DFT results

Calculations on Ni₂P in Fm-3m with r2SCAN (remark: without LO-TO splitting) yield a highest zone-center phonon frequency of 366 cm-1. With PBEsol, we obtain for SnPbCl₄ in P-1 a volume of 28.4 Å³/atom. Calculations on 4H-SiC (at 10 GPa) with r2SCAN (remark: without LO-TO splitting) yield a highest zone-center phonon frequency of 969 cm-1. Measurements on SiC (3-layer polytype, F-43m) at ambient pressure find a highest zone-centre phonon of 795 cm⁻¹ (Raman). Calculations on ordered In₀.₅Al₀.₅P₀.₇₅As₀.₂₅ in Amm2 with PBEsol (remark: without LO-TO splitting) yield a highest zone-center phonon frequency of 410 cm-1.